- monoclinic MnCoPd2Ni2 (P2/m), under uniaxial strain of +0.75% in the [010] direction: HSE06 calculated energy gap 0.00 eV
- tetragonal V5MnNi4 (P4/mmm): MACE-MPA-0 (machine-learned potential) bulk elastic modulus 163 GPa
- tetragonal V2NbCu3 (P4/mmm): PBEsol formation energy from the elements 0.13 eV per atom
- orthorhombic Al2GaPAs2 (Imm2), shear strain of +2.25% between the [100] and [001] directions: HSE06+D3(BJ) calculated energy gap 2.03 eV
- tetragonal Ba3V2O7 (I4/mmm), non-spin-polarized: r²SCAN a-axis length 3.933 Å, cell length c 21.19 Å, ρ 6.341 g cm⁻³, average nearest-neighbor distance 2.155 Å
- Ruddlesden–Popper Sr3Ti2O7, -4.5% biaxial strain parallel to (110): PET-OMat-S+D3(BJ) (machine-learned potential) volume 12.2 A^3/atom; vs measured: unstrained Sr3Ti2O7 (I4/mmm): volume 12.92 Å³/atom (diffraction)
- monoclinic HfZrTiTe6 (Cm): r2SCAN+D3(BJ) N(E) within ~0.2 eV of EF 0.279 states/eV per atom
- tetragonal Ti2VPtN (P4/mmm), -1% biaxial strain parallel to (110): vdW-DF-C09 N(E) within ~0.2 eV of EF 0.662 states/eV per atom, strain energy 3.616 meV per atom, direction-averaged in-plane stress σip (positive for tension) -4.678 GPa
- orthorhombic Ba4Ga3Si (Pmm2): MACE-MPA-0 (machine-learned potential) lowest optical-branch frequency at the BZ center (negative for an imaginary mode) 19.51 cm^-1
- tetragonal AuGaSe2 (P-4m2), keeping the AgGaSe2 lattice: r²SCAN average nearest-neighbor distance 2.497 Å, average of the 4 shortest interatomic distances from the Au site 2.619 Å
- MgBe3Po4 (P-43m): PET-MAD-S 1.6+D3(BJ) (machine-learned potential) volume 27.3 A^3/atom
- Ti3Fe3CN5 (P3m1), on the lattice of Ti3Al3CN5: r²SCAN average nearest-neighbor distance 2.035 Å, average of the 6 shortest interatomic distances from the Fe site 2.071 Å